Simulation summary

| Crystal | Space group | Method | Compression modulus [GPa] | expt. |
|---|---|---|---|---|
| HgGa2O4 | #227 | r2SCAN | 176 | - |
| ZnIn3AsSe4 | R3m | r2SCAN | 27 | - |
| zircon-type ScVO4 | - | r²SCAN+U | 165 | bulk modulus = 178 GPa (zircon, 300 K, high-pressure powder XRD) |
| Ag2Sc3AsTe4 | #166 | r²SCAN+rVV10 | 65 | - |
| LiPdSb | #194 | r2SCAN | 85 | - |
| Ta6WMo5N8 | Pmm2 | r2SCAN | 334 | - |
| BaCr2VO6 | #36 | r²SCAN+U | 108 | - |
| Rb2GdYS4 | R-3m | r2SCAN | 46 | - |
| CsFe2Te2 | #65 | r2SCAN | 30 | - |
| GaAl2SI5 | #2 | r2SCAN | 5 | - |
| Ag3Cd3Ga11Te20 | #146 | r²SCAN+rVV10 | 27 | - |
| Fe3RuS8 | #10 | r²SCAN+rVV10 | 163 | - |
| MgAu2O3 | #182 | r2SCAN | 137 | - |
| delafossite CuBO2 | - | r²SCAN+U | 253 | - |
| AgInTeSe | I212121 | r²SCAN+D4 | 47 | - |
| Ta3Al2C | #213 | r2SCAN | 219 | - |
| Ta3Re2Au5 | #123 | r2SCAN | 195 | - |
| CaAl2Si2-type BaMg2As2 | - | r2SCAN | 49 | - |
| NiIr2Zn | #139 | r2SCAN | 242 | - |
| NOF3 | #160 | r²SCAN+rVV10 | 6 | - |
| Ba2TlBi2 | #71 | r2SCAN | 29 | - |
| MnNi4Be3 | P4/mmm | r2SCAN | 184 | - |
| ReIrBe2 | #225 | r2SCAN | 220 | - |
| PbSeO3 | #11 | r²SCAN+rVV10 | 55 | - |
| V2MoRe | #225 | r2SCAN | 273 | - |
| Tl4Al3Ge3O12F | #218 | r2SCAN | 64 | - |
| NiPtO2 | #166 | r2SCAN | 225 | - |
| Na3Li29Cu10Al22 | #217 | r2SCAN | 52 | - |
| Li3Cu3As2S8 | P-4 | r2SCAN | 54 | - |
| KNiO2 | #59 | r²SCAN+U | 71 | - |
| HfMoC2 | #123 | r2SCAN | 291 | - |
| U8VMo2Tc | Pmmm | LDA | 212 | - |